A Cl_{O} center (site 3 of 3) in MgZn4O5 [I-4m2, #119] (Cl doping level: 10%) was studied in r2SCAN, where its calculated widest gap near the Fermi level equals 1.470 eV and its calculated gap between filled and empty levels equals 0.000 eV. In experiments on Mg0.2Zn0.8O (wurtzite, P63mc), the band gap is 3.58 eV (film, 300 K, UV-Vis transmittance and reflectance).
Within r2SCAN, a Si_{Hf}[0] center (site 2 of 3) in HfSiC2 [P3m1, #156] (36-atom host supercell) is found to have a calculated widest gap near the Fermi level of 1.158 eV and a calculated gap between filled and empty levels of 1.158 eV.
A Pb_{Li} center in LiMnF3 [R-3, #148] (1 of 8 replaced) was studied in r²SCAN0, where its calculated widest gap near the Fermi level equals 3.523 eV, its calculated gap between filled and empty levels equals 2.940 eV, its net spin moment of the cell equals 1 μB and its largest spin moment on one atom equals 4.657 μB.
Al4PAs3 [R3m, #160] was studied in r²SCAN0, where its calculated widest gap near the Fermi level equals 2.958 eV and its calculated gap between filled and empty levels equals 2.958 eV.
Within PBE, a Bi_{Hg} center in CdHgSSe [R3m, #160] (1 in every 7, with -3% equibiaxial strain parallel to (0001) in the ordered crystal's frame) is found to have a calculated widest gap near the Fermi level of 0.507 eV and a calculated gap between filled and empty levels of 0.000 eV.
In5PAs4 [Cm] was studied in HSE06, where its calculated widest gap near the Fermi level equals 0.549 eV and its calculated gap between filled and empty levels equals 0.549 eV.
Within PBEsol, wakefieldite (YVO4) is found to have a calculated widest gap near the Fermi level of 2.880 eV and a calculated gap between filled and empty levels of 2.880 eV. When it is measured, the band gap is 3.5 eV.
SrLaGaO4 [Imm2] (under -1.5% of biaxial strain in the (100) plane) was studied in WC, where its calculated widest gap near the Fermi level equals 3.291 eV and its calculated gap between filled and empty levels equals 3.291 eV.
Within PBE, a neutral Na vacancy (site 1 of 3) in Na5ReO6 [C2/m] (36-atom cell) is found to have a calculated widest gap near the Fermi level of 2.148 eV and a calculated gap between filled and empty levels of 0.000 eV.
Within HSE03, 4H-SiC is found to have a calculated widest gap near the Fermi level of 2.942 eV and a calculated gap between filled and empty levels of 2.942 eV. In experiments on SiC (P63mc), the band gap is 3.28 eV (4H, 300 K).
Al2CS [R3m] was studied in HSE06, where its calculated widest gap near the Fermi level equals 1.707 eV and its calculated gap between filled and empty levels equals 1.707 eV.
A Te_{S} center in Li2FeP2S6 [P312, #149] (Te doping level: 16.7%) was studied in PBE, where its calculated widest gap near the Fermi level equals 0.271 eV and its calculated gap between filled and empty levels equals 0.164 eV.